Formula, Space group, System, Theory, Remark, Conduction band minimum below the vacuum level [eV], measured
Al2GaP3, Imm2, "(100) face, 3.9 Å thick layer", PBEsol, -, 3.82, -
SnSe2, I-42d, "(110) face, 10.2 Å thick layer", r2SCAN+rVV10, -, 4.76, SnSe2 (P-3m1): electron affinity = 5.18 eV (n-type)
Sb2Se2Te, -, atomically thin sheet, LDA, -, 4.95, -
hexagonal GdH3O3, -, "(0001) face, 5.4 Å thick layer", PBE, -, 2.38, -
δ-GaSe, P63mc, "sheet, 4 layers", LDA, -, 4.40, GaSe (phase not stated): electron affinity = 3.35 eV
GeSiO4, P2_1/c, "(010) face, 6.6 Å thick layer", PBEsol, -, 5.67, -
NbBiO4, P2/c, "(010) face, 5.7 Å thick layer", HSE06@PBE, -, 3.86, -
B1 NaH, -, "(110) face, 5.1 Å thick layer", PBE0@PBE, -, 1.07, -
vacancy-ordered double perovskite SnCs2Cl6, Fm-3m, "(111) face, 11.9 Å thick layer", HSE06@PBE, -, 3.59, -
wurtzite GaN, P63mc, "(10-10) surface, 5.6 Å film", r2SCAN, -, 3.80, "electron affinity = 4.06 eV ((10-10) face, scanning tunnelling spectroscopy in vacuum)"
GeSi5, Imm2, "(100) face, 3.9-Å-thick slab passivated with hydrogen", r2SCAN, -, 2.87, -
MoSeTe, P6_3mc, "atomically thin sheet, 1 ML", r2SCAN+rVV10, doubtful, 4.37, -
ferruccite (NaBF4), Cmcm, "(001) face, 6.9 Å thick layer", PBEsol, -, 1.40, -
HgCd2MgSe4, Cm, "(010) face, 6.4 Å thick layer", AM05, -, 3.97, -
BiLaO2I2, P4mm, "atomically thin sheet, 2 layers thick", PBE+D3(BJ), doubtful, 5.11, -
Sb4Se3Te3, Pm, "atomically thin sheet, 2 layers thick", HSE06@PBE, doubtful, 4.01, -
beta-GaS, -, "atomically thin sheet, 1 ML", HSE06@PBE, -, 3.45, -
Ta2O5, Cmmm, "(110) face, 11.0 Å thick layer", r2SCAN, -, 3.89, Ta2O5 (phase not stated): electron affinity = 3.2 eV
ZrHfS4, -, atomically thin sheet, optB88-vdW, -, 5.44, -
tetragonal CdCu2GeSe4, -, "(100) face, 14.3 Å thick layer", PBE, -, 4.79, -
HfS2, -, atomically thin sheet, RPBE, -, 4.98, -
GeSe, -, sheet, HSE06, -, 3.15, -
Al2NP, P3m1, "(11-20) face, 3.5 Å thick layer", PBEsol, -, 3.15, -
GeZrO4, Cmmm, "(100) face, 13.2 Å thick layer", PBE, -, 6.62, -